At the DFT-PBEsol level, MnO3Sb in R3m ((0001) in-plane biaxial strain of -2%) shows a V/N of 12.2 Å³ per atom.

According to rev-vdW-DF2, ordered Cd0.5Zn0.5S in P-4m2 has a V/N of 22.8 Å³ per atom.

According to rigid-ion Morse (force field), O3SnSr in P4/mbm ((001) in-plane biaxial strain of -0.75%) has a V/N of 13.3 Å³ per atom. In the lab, unstrained O3SnSr (Pnma) shows a volume of 13.07 Å³/atom (diffraction).

According to PET-OMat-S (machine-learned potential), ordered W0.5Mo1.5N in Imm2 has a V/N of 12.2 Å³ per atom.